* monoclinic C<sub>5</sub>FeO<sub>5</sub> (space group C2/c), external pressure of 0.5 GPa: r2SCAN+D3(BJ) V/N 14.4 Å³/atom [experiment: C5FeO5 (C2/c) at ambient pressure: volume = 16.01 Å³/atom (diffraction)]
* hexagonal Zr<sub>2</sub>SiC (space group P6<sub>3</sub>/mmc): PET-MAD-S 1.6 (machine-learned potential) V/N 16.3 Å³/atom
* tetragonal Zn<sub>2</sub>AgPt<sub>3</sub> (space group P4/mmm): r²SCAN V/N 14.9 Å³/atom
* monoclinic Hg<sub>4</sub>CdZnS<sub>2</sub>Se<sub>4</sub> (space group Cm), under biaxial strain of +1.5% in the (100) plane: PET-MAD-S 1.6 (machine-learned potential) V/N 27.4 Å³/atom
* orthorhombic SiCP<sub>2</sub> (space group Pmn2<sub>1</sub>): r²SCAN V/N 14.8 Å³/atom
* stannite SnHgCu<sub>2</sub>Te<sub>4</sub>, -1.2% uniaxial deformation along [001]: r²SCAN V/N 30.2 Å³/atom
* cubic IrBa<sub>2</sub>O<sub>6</sub> (space group Fm-3m), under biaxial strain of +3% in the (110) plane: r2SCAN+SOC V/N 15.7 Å³/atom
* Ge5TeSe4 (space group C2/m), at 3 GPa: PET-OMAD-S (machine-learned potential) V/N 21.3 Å³/atom
* rhombohedral CrNaTe<sub>2</sub> (space group R-3m): r²SCAN V/N 31.7 Å³/atom
* tetragonal Zn<sub>2</sub>Ag<sub>5</sub>Mg (space group I4/mmm): PBEsol V/N 16.1 Å³/atom
* PbZn3Te4 (space group I-42m): PET-OMAD-S+D3(BJ) (machine-learned potential) V/N 30.9 Å³/atom
* orthorhombic PtNb<sub>2</sub>Zr (space group Ama2), external pressure of 6 GPa: PET-MAD-S 1.6 (machine-learned potential) V/N 17.5 Å³/atom